We ran DFT-r2SCAN on CsCdAlP2 (C2/m, No. 12) and found that its energy of formation is -0.50 eV per atom. We ran DFT-HSE06 on Zn2Al3 (P-3m1) (on the lattice of Au2Al3) and found that its computed band gap is 0.00 eV. We ran optB88-vdW on RuPt6Ni (P4/mmm, No. 123) and found that its density of states within about 0.2 eV of the Fermi level is 1.673 states/eV per atom, its spin polarisation near the Fermi level is -8.51 % and its largest spin moment on one atom is 0.401 μB. When Mn4CuC2As (P-6m2) (on the lattice of Mn4AuC2As) is calculated with HISS, the density of states within about 0.2 eV of the Fermi level is 0.322 states/eV per atom, the spin polarisation near the Fermi level is 15.21 % and the largest spin moment on one atom is 4.008 μB. When FePt2Zn (P4/mmm, No. 123) (+2.4% biaxial strain in (001), no Poisson relaxation) is calculated with DFT-r2SCAN, the density of states within about 0.2 eV of the Fermi level is 0.445 states/eV per atom, the mean Fermi velocity is 5.615 10⁵ m/s, the spin polarisation near the Fermi level is -55.60 %, the largest spin moment on one atom is 3.344 μB, the energy relative to the unstrained cell is 20.96 meV/atom and the mean in-plane stress, positive in tension is 9.443 GPa. When K3Tl3H4F2 (C2, No. 5) (at the lattice parameters of Cs3K3H4F2) is calculated with DFT-HSE06, the mean electron mass is 0.63 electron masses. We ran SOGGA on TaNb2Mo4 (R3m, No. 160) and found that its density of states within about 0.2 eV of the Fermi level is 0.996 states/eV per atom. When CoNiAl2 (Fm-3m, No. 225) (at the lattice parameters of NiAgAl2) is calculated with DFT-r2SCAN, the net moment is 0.35 μB per atom. We ran DD-RSH-CAM on ordered In0.5Al0.5As (P3m1, No. 156) (-2% (11-20) biaxial strain) and found that its computed smallest direct gap is 1.431 eV. When PtRhNiAl3 (P4mm, No. 99) is calculated with DFT-HSE06, the lowest optical phonon at the zone centre (negative if imaginary) is 79.68 cm⁻¹. When tin(IV) sulfide (P42/nmc, No. 137) is calculated with rVV10, the volume is 26.3 Å³ per atom. We ran GAM on HfTa3Nb3C7 (R3m, No. 160) (remark: doubtful: it includes the strain energy of another functional's geometry) and found that its energy of formation is -0.08 eV per atom. We ran HSE06+D3(BJ) on PoSe2 (C2/m, No. 12) and found that its volume is 27.0 Å³ per atom. We ran PBEsol+DMFT on BaRh2Sn (P63/mmc, No. 194) and found that its largest lasting moment of a d shell in the paramagnet is 0.076 μB, its largest instantaneous moment of a d shell is 1.102 μB and its mass enhancement of the quasiparticles is 1.153. When SrCu3Al2 (P6/mmm, No. 191) is calculated with DFT-PBEsol, the elastic constant C33 is 157.3 GPa, the elastic constant C44 is 56.12 GPa, the Poisson's ratio (Hill average) is 0.331, the longitudinal speed of sound in a polycrystal is 4.762 km/s, the transverse speed of sound in a polycrystal is 2.391 km/s and the elastic Debye temperature is 312.2 K. We ran DFT-r2SCAN on ordered GeS0.6Se0.4 (Immm, No. 71) (remark: doubtful: it includes the strain energy of another functional's geometry) and found that its energy of formation is -0.13 eV per atom. We ran PET-MAD-S 1.6 (machine-learned potential) on Pd5ZnBi (P4/mmm, No. 123) (+1% (001) biaxial strain) and found that its energy relative to the unstrained cell is 0.911 meV/atom and its mean in-plane stress, positive in tension is 0.828 GPa. We ran r2SCAN+D4 on Al6P3AsSb2 (P3m1, No. 156) and found that its volume is 23.5 Å³ per atom. When Rb2SrSn2S4 (C2/m, No. 12) (+2% biaxial strain in (001), no Poisson relaxation) is calculated with DFT-r2SCAN, the mean electron mass is 0.44 electron masses. When carbon dioxide (P42/mnm, No. 136) (external pressure of 2 GPa) is calculated with HSE06+D3, the mean electron mass is 0.72 electron masses. When CdZrN2 (P3m1, No. 156) is calculated with BLYP, the hole mass (harmonic mean over directions) is 0.431 m_e. We ran r2SCAN+D3(BJ) on C4H4I2 (P-1, No. 2) and found that its volume is 16.5 Å³ per atom. When C4H4I2 (P-1) is measured, the volume is 16.56 Å³/atom (90 K, diffraction). When CaIn5O8 (F-43m, No. 216) (external pressure of 10 GPa) is calculated with SevenNet-0 (machine-learned potential), the volume is 13.8 Å³ per atom. When Ag3AsSe4 (P-43m, No. 215) is calculated with DFT-r2SCAN, the shear modulus (Hill average) is 10.47 GPa, the Young's modulus (Hill average) is 29.41 GPa, the elastic constant C11 is 58.98 GPa, the elastic constant C12 is 47.61 GPa, the elastic constant C44 is 15.74 GPa and the Poisson's ratio (Hill average) is 0.405. When Na2Li4Ac2BiSb3 (Cm) is calculated with DFT-r2SCAN, the hole mass (harmonic mean over directions) is 0.273 m_e. When WC2 (R-3m, No. 166) (at the lattice parameters of WB2) is calculated with DFT-r2SCAN, the mean distance to the nearest neighbour is 1.987 Å and the mean distance from the C site to its 3 nearest neighbours is 1.837 Å. When Sr2CuGe (R3m, No. 160) is calculated with DFT-PBEsol (remark: doubtful: differences from other cells or methods may come from unequal k-meshes, smearings or other settings), the bulk modulus is 22 GPa. When W6Cu7 (R-3m) is calculated with DFT-HSE06 (remark: doubtful: it includes the strain energy of another functional's geometry), the energy of formation is 0.39 eV per atom. When Rb2K2ZnP2 (R-3m, No. 166) (+1.2% axial strain in the [1-100] direction) is calculated with DFT-HSE06, the computed smallest direct gap is 1.618 eV, the energy relative to the unstrained cell is 0.363 meV/atom and the uniaxial stress, positive in tension is 0.278 GPa. We ran optB88-vdW on NaGeBiTe3 (P3m1, No. 156) (uniaxially strained by +2% along [0001], zero transverse strain) and found that its computed smallest direct gap is 1.162 eV. When K2MnGeF6 (R-3, No. 148) (parallel magnetic moments) is calculated with mBEEF, the largest spin moment on one atom is 4.600 μB. When Bi4S2TeSeCl4 (Cm, No. 8) is calculated with PET-OMat-S+D3(BJ) (machine-learned potential), the volume is 29.6 Å³ per atom.